[HSE06] Rb2SeCl4I2 [No. 139]: calculated bandgap = 2.08 eV
[HISS] InAgAuPd [No. 119], -3.6% biaxial strain in (100), no Poisson relaxation: calculated bandgap = 0.00 eV
[HSE06] skutterudite IrSb3, biaxial ε∥ = -1.6%, (111) plane: calculated bandgap = 0.74 eV
[LDA+SOC] Ni3Sn [P63/mmc], +1.6% biaxial strain in the (0001) plane, other dimensions held: calculated bandgap = 0.00 eV; vs experiment: unstrained Ni3Sn (P63/mmc): band gap 0 eV (a metal, no gap)
[HSE06+D3] InGaSe2 [P3m1], +1.5% shear strain between [11-20] and [0001]: calculated bandgap = 1.35 eV
[HSE06] In3GaP3As [Amm2], +2% biaxial strain in the (001) plane: calculated bandgap = 1.01 eV
[r²SCAN] CdHOF [No. 31]: calculated bandgap = 2.55 eV
[HSEsol] TaWS2Se2 [P3m1], +3% biaxial strain in the (0001) plane: calculated bandgap = 0.00 eV
[M06-SX] CoMoVTi [No. 216]: calculated bandgap = 0.00 eV
[HSE06] ZnLi4N2 [No. 166]: calculated bandgap = 2.07 eV
[HSE06] Cs4AuBr2Cl [P2/m]: calculated bandgap = 4.02 eV
[HSE06] AlCuMg2 [No. 38]: calculated bandgap = 0.00 eV